crystal & space group & case & theory & result & experimental value \\
\hline
triclinic Co$_2$B$_2$O$_3$Se$_3$ & P1 & - & r2SCAN+rVV10 & volume 14.3 Å³/atom & - \\
orthorhombic RuFeY$_2$C$_2$ & Pmmm & double counting: fixed, bands: r2scan, kelvin: 600 & r2SCAN+DMFT at 600 K with a fixed double counting & magnetic ions' share of the states at the poorer edge of the gap by DMFT, taken as 0 if there is no gap or a wide band sets it 0.00 % & - \\
monoclinic NbTi$_5$C$_5$ & C2/m & - & r²SCAN & density 5.25 g/cm³; energy above competing phases 32 meV/atom; cohesive energy 7.08 eV/atom; states at Fermi level 0.34 per eV per atom & - \\
4H-AlN & P63mc & - & r²SCAN & density 3.27 g/cm³; energy above competing phases 13 meV/atom; cohesive energy 5.81 eV/atom & AlN (point group 6mm, P63mc): density 3.26 g/cm³; AlN (wurtzite, P63mc): cohesive energy 5.835 eV per atom \\
tetragonal AlFeGe & P4/nmm & - & r²SCAN & formation energy -0.10 eV/atom & - \\
monoclinic ZrHgNa$_2$O$_4$ & P2/c & - & HSE06 & formation energy -1.98 eV/atom & - \\
Sr2Al2Se5 & C2/c & - & r²SCAN & formation energy -1.62 eV/atom & - \\
tetragonal W$_4$TiSi$_3$ & I4/mcm & - & r²SCAN & volume 14.2 Å³/atom & - \\
trigonal SnZn$_3$Se$_5$ & P3m1 & - & r2SCAN+rVV10 & magnetic moment 0.00 μB/atom & - \\
orthorhombic Pd$_3$Se & Cmcm & - & PBEsol+DMFT at 600 K with a fixed double counting & magnetic ions' share of the states at the poorer edge of the gap by DMFT, taken as 0 if there is no gap or a wide band sets it 0.00 % & - \\
rhombohedral GaAgS$_2$ & R$\bar{3}$m & (11$\bar{2}$6) slab & r²SCAN & ionization potential 5.88 eV & - \\
tetragonal TiMnN & P4/mmm & - & PBEsol & magnetic moment 0.12 μB/atom & - \\
hexagonal Ga$_2$Cr$_2$C & P6$_3$/mmc & j: 1.08, double counting: fixed, bands: r2scan, kelvin: 600 & r2SCAN+DMFT at 600 K with J = 1.08 eV and a fixed double counting, paramagnetic & paramagnet's gap by DMFT 0.0 eV; paramagnet's largest lasting local moment along one axis by DMFT 1.25 μB; largest instantaneous local moment along one axis by DMFT 2.51 μB & - \\
Cs2Na2Tc2O3(PO4)2 & R32 & - & HSE06 & volume 15.9 Å³/atom & - \\
trigonal GaScMnYO$_6$ & P31m & - & r²SCAN & shear modulus 82 GPa; Young's modulus 215 GPa & - \\
Hf6Zr2C & P21/m & - & r²SCAN & volume 20.6 Å³/atom & - \\
orthorhombic CuNiSi$_2$ & Cmm2 & - & r²SCAN & volume 12.5 Å³/atom & - \\
trigonal Mo$_2$FeRbO$_8$ & P$\bar{3}$ & - & r2SCAN+U & largest atomic moment 4.05 μB; magnetisation 0.00 T; lead of parallel spins over the best other order -2 meV per magnetic atom & ordered moment 3.9 μB (for Fe, 2 K, neutron diffraction) \\
tetragonal V$_2$OS$_2$ & I4/mmm & - & r2SCAN+D4 & formation energy -1.58 eV/atom & - \\
orthorhombic CoZr$_3$ & Cmcm & (021) slab & r²SCAN & work function 3.19 eV & - \\
orthorhombic ZnAgBaO$_3$ & Pmm2 & - & r²SCAN & magnetic moment 0.00 μB/atom & - \\
triclinic HgMg$_2$O$_3$ & P$\bar{1}$ & - & r2SCAN+rVV10 & magnetic moment 0.00 μB/atom & - \\
monoclinic Bi$_3$AsTe$_3$ & P2$_1$/m & - & r2SCAN+D4 & magnetic moment 0.00 μB/atom & - \\
trigonal VIn$_2$Te$_4$ & P$\bar{3}$m1 & - & HSE06 & calculated least direct gap 1.13 eV; calculated band gap with spin-orbit coupling 1.12 eV & - \\